Calculated properties

According to DFT (PBE), Li2MnAs (F-43m, No. 216) has a volume per atom of 14 Å³ per atom.

At the DFT (r2SCAN) level, LaGd2Au2 (Pbam, No. 55) shows a volume per atom of 27 Å³ per atom.

According to hybrid DFT (HSE06), Ca4TiN4 (P-1, No. 2) has a volume per atom of 16 Å³ per atom. Measurements on Ca4TiN4 (P-1) find a volume of 15.77 Å³/atom (diffraction).

According to DFT (PBE), Pb(OH)2 (Fdd2) has a volume per atom of 14 Å³ per atom.

At the DFT (r2SCAN) level, delafossite LuAgO2 (R-3m, No. 166) shows a volume per atom of 16 Å³ per atom.

At the r2SCAN+D4 level, C2N4TeS (Pc, No. 7) shows a volume per atom of 17 Å³ per atom.

At the r2SCAN+rVV10 level, CuZn2GaTe4 (Pmn2_1, No. 31) shows a volume per atom of 28 Å³ per atom.

According to r2SCAN+U, NbVF6 (P1) has a volume per atom of 14 Å³ per atom.

According to DFT (r2SCAN), LiFeVO4 (Cmcm, No. 63) has a volume per atom of 11 Å³ per atom.

At the PBE0 level, Li3CrH2O2 (I4/mmm, No. 139) shows a volume per atom of 8 Å³ per atom.

According to r2SCAN+rVV10, LaPtAs (P6_3/mmc, No. 194) has a volume per atom of 22 Å³ per atom.

According to rev-vdW-DF2, Cu3Te (R-3m, No. 166) has a volume per atom of 17 Å³ per atom.

According to DFT (r2SCAN), spinel MnV2O4 has a volume per atom of 11 Å³ per atom. Experiment gives MnV2O4 (Fd-3m) a volume of 11.04 Å³/atom (diffraction).

At the vdW-DF-cx level, Be2SeI2 (I-4m2, No. 119) shows a volume per atom of 25 Å³ per atom.

According to DFT (r2SCAN), SrCa3Sn2 (Pn-3m, No. 224) has a volume per atom of 38 Å³ per atom.

At the r2SCAN+U level, LiNi2O4 (P2/m, No. 10) shows a volume per atom of 9 Å³ per atom.

According to r2SCAN+U+rVV10, Rb2CrTiCl6 (C2/c, No. 15) has a volume per atom of 26 Å³ per atom.

According to DFT (PBE), Sr2VI6 (R-3, No. 148) has a volume per atom of 47 Å³ per atom.

At the DFT (r2SCAN) level, Y4N2SeS2 (C2/m, No. 12) shows a volume per atom of 22 Å³ per atom.

According to DFT (r2SCAN), Lu2YFe3Al3 (R-3m, No. 166) has a volume per atom of 18 Å³ per atom.

At the r2SCAN+rVV10 level, CaSi(OH)6 (R3, No. 146) shows a volume per atom of 8 Å³ per atom.

According to DFT (PBE), Ni2Mn5O12 (P-1) has a volume per atom of 10 Å³ per atom.

According to DFT (r2SCAN), AuCd (P2_13, No. 198) has a volume per atom of 19 Å³ per atom. Measurements on AuCd (Pm-3m) find a volume of 18.30 Å³/atom (diffraction).

According to DFT (PBE), SnSO4 (stannous sulfate) (C2, No. 5) has a volume per atom of 16 Å³ per atom. In experiments on SnSO4 (Pnma), the volume is 13.87 Å³/atom (diffraction).